Calculated properties

When the InVSe₂ (112̄0) surface (P6̄m2, No. 187) (9.8 Å film) is calculated with DFT (PBEsol), the surface energy is 0.88 J/m².

When neutral Va_S (6-fold site) in a sheet of CaBi₂S₄ (28-atom cell, from the pure elements) is calculated with SG4, the defect formation energy is 2.83 eV.

We ran DFT (PBEsol) on the (100) surface of EuIn4 (C2/m) (11.1 Å film) and found that its surface energy is 0.66 J/m².

When Rh₄Bi₃PS₄ (R3, No. 146) is calculated with PBE0, the onset of strong absorption (10 per μm) is 2.080 eV, the reflectance at 589 nm is 50.08 %, the refractive index at 589 nm is 5.784, the extinction coefficient at 589 nm is 0.565, the refractive index at 193 nm is 1.753 and the extinction coefficient at 193 nm is 2.605.

We ran DFT (PBEsol) on neutral Bᵢ in Mg₂Cu₃Ge (R3̄m, No. 166) (24-atom cell, from the pure elements) and found that its defect formation energy is 2.60 eV.

We ran r2SCAN meta-GGA on Sc4CSeS2 (Cmmm) and found that its energy of formation is -1.85 eV per atom.

When bulk Cr (Im-3m) is measured, the band gap is 0 eV (a metal, no gap). We ran HSE12s on the (311) surface of Cr (Im-3m) (6.4 Å film) and found that its calculated band gap is 0.00 eV.

We ran DFT (PBEsol) on La3PSe2 (Immm) and found that its bulk modulus is 78 GPa.

When Cl_F in scandium fluoride (Pm3̄m, No. 221) (1 in 24) is calculated with vdW-DF2, the substitution energy is 2.48 eV.

We ran DFT (PBEsol) on ScAuZn (P6̄2m, No. 189) and found that its density of states within about 0.4 eV of the Fermi level is 0.639 states/eV per atom.

When Al₃InGe₄O₁₄ (R3̄m, No. 166) is calculated with TM, the energy of formation is -2.01 eV per atom.

We ran r2SCAN meta-GGA on neutral Oᵢ in NaZr₂TiF₁₁ (C2/m, No. 12) (30-atom cell) and found that its largest shift of a host atom is 2.772 Å.

We ran HSE06 hybrid DFT on ordered InTe₀.₂₅S₀.₇₅ (Pm, No. 6) (remark: doubtful: it includes the strain energy of another functional's geometry) and found that its energy of mixing from InS and InTe in the Pnnm structure is 16.99 meV/atom.

When La₃Mn₂Sb₃O₁₄ (R3̄m, No. 166) is calculated with HSE06 hybrid DFT, the calculated band gap is 2.26 eV.

When Cl substituting for Br in a sheet of ZrS2Br2 (25% Cl) is calculated with HISS (remark: doubtful: the result may have an error that comes from the set-up or the analysis), the ionization potential is 7.19 eV.

We ran r²SCAN+SOC on neutral Mo_Sn in V₃Mo₃Sn₂ (R32, No. 155) (32-atom cell, from the pure elements) (remark: doubtful: it includes the strain energy of another functional's geometry) and found that its defect formation energy is 0.59 eV.

When neutral Va_O (site 1 of 3) in lanthanum indate (P2₁/m, No. 11) (30-atom cell) is calculated with r2SCAN meta-GGA, the calculated widest gap near the Fermi level is 1.982 eV and the calculated gap between filled and empty levels is 1.982 eV.

We ran DFT (PBEsol) on the Y₆C₂NTe₃ (010) surface (C2/m, No. 12) (11.3 Å film) and found that its work function is 3.30 eV.

We ran MVS on the ZnInGa (001) surface (C2/m, No. 12) (6.0 Å film) and found that its calculated band gap is 0.00 eV.

When neutral Hᵢ in MgIn₄Ga₄ (I4/mmm, No. 139) (27-atom cell) is calculated with r²SCAN+SOC, the density of states within about 0.4 eV of the Fermi level is 0.375 states/eV per atom.

When the ordered CdSe₀.₆Te₀.₄ (100) surface (I4̄m2, No. 119) (6.6 Å film) is calculated with r2SCAN meta-GGA, the ionization potential is 5.58 eV.

We ran DFT (PBEsol) on a (112̄0)-oriented film of MgIr₂Zn₆ (about 7 Å thick ({10-10} on the underlying hexagonal axes)) and found that its calculated band gap is 0.00 eV.

We ran DFT (PBEsol) on Ir substituting for Mg in antifluorite Mg2Ge (Fm-3m) (1 in 32) (remark: doubtful: the moment doesn't fit the electron count, so bands are partly filled on this k-mesh) and found that its net spin moment of the cell is 1.658 μB and its largest spin moment on one atom is 0.461 μB.

We ran r²SCAN+rVV10 on neutral Oᵢ in La₆PtSe₅ (C2/m, No. 12) (36-atom cell) and found that its density of states within about 0.4 eV of the Fermi level is 0.554 states/eV per atom.